Simulation summary

* TaRuSb (space group F-43m): PET-OMAD-S (machine-learned potential) polycrystalline longitudinal elastic wave velocity vl 4.802 km/s, shear sound speed (polycrystalline) 2.231 km/s, elastic-constant Debye temperature TD 279.6 K
* Nb4Si2CN (space group P-3m1): PBEsol cell volume per atom 14 Å3/atom
* GaAl2N3 (space group P3m1): PBEsol heat of formation -1.2 eV/atom
* HfMo2 (space group Fd-3m): PET-OMAD-S (machine-learned potential) cell volume per atom 18 Å3/atom [measured: volume = 17.90 Å³/atom (diffraction)]
* zinc-blende aluminium phosphide, under biaxial strain of -4.5% in the (001) plane, other dimensions fixed: PBEsol energy relative to the unstrained structure 55.24 meV/atom, mean in-plane stress σ∥ (positive = tensile) -10.52 GPa
* SiPt (space group Pmma): PBEsol average DOS within approximately ±0.2 eV of the Fermi level 0.369 states/eV per atom
* YRu3B2 (space group P6/mmm): PBEsol cell volume per atom 13 Å3/atom [measured: volume = 13.13 Å³/atom (diffraction)]
* C15 ZrMo2, biaxial ε∥ = -1.2%, (001) plane: PBEsol average DOS within approximately ±0.2 eV of the Fermi level 0.542 states/eV per atom, direction-averaged ωp 5.150 eV, intraband plasma energy for polarisation parallel to the basal plane 5.097 eV, ħω_p,c 5.254 eV, ⟨ρλ⟩ (orientational average) 11.31 10⁻¹⁶ Ω m², (ρλ)_ab 11.49 10⁻¹⁶ Ω m²
* cubic boron nitride, uniaxial strain ε = +1.2% along [110]: non-SCC DFTB (tight binding) hole conductivity effective mass (directional harmonic mean) 0.637 mₑ, energy relative to the unstrained structure 1.808 meV/atom, axial stress under uniaxial loading (tensile positive) 7.473 GPa
* 2H-aluminium nitride, uniaxial strain ε = -3% along [1-100]: r2SCAN+D3(BJ) conduction-band effective mass 0.31 mₑ
* WP (tungsten monophosphide) (space group P63/mmc): r²SCAN (remark: doubtful) λ 0.624 [measured: WP (Pnma): electron–phonon coupling constant = 0.453 (single crystal, by McMillan's formula, McMillan formula)]
* rock-salt barium sulphide, biaxial ε∥ = -0.8%, (110) plane: vdW-DF-cx energy relative to the unstrained structure 1.155 meV/atom, mean in-plane stress σ∥ (positive = tensile) -0.719 GPa
* GaAl2P3 (space group P3m1): PET-MAD-S 1.6+D3(BJ) (machine-learned potential) cell volume per atom 20 Å3/atom
* L12 YIn3, external pressure of 2 GPa: PBE cell volume per atom 24 Å3/atom [measured: YIn3 (Pm-3m) at ambient pressure: volume = 24.33 Å³/atom (diffraction)]
* BeZnSeTe (space group R3m), uniaxial strain ε = +1% along [0001]: MACE-MPA-0 (machine-learned potential) cell volume per atom 23 Å3/atom
* CSi3 (space group P3m1): PBE cell volume per atom 15 Å3/atom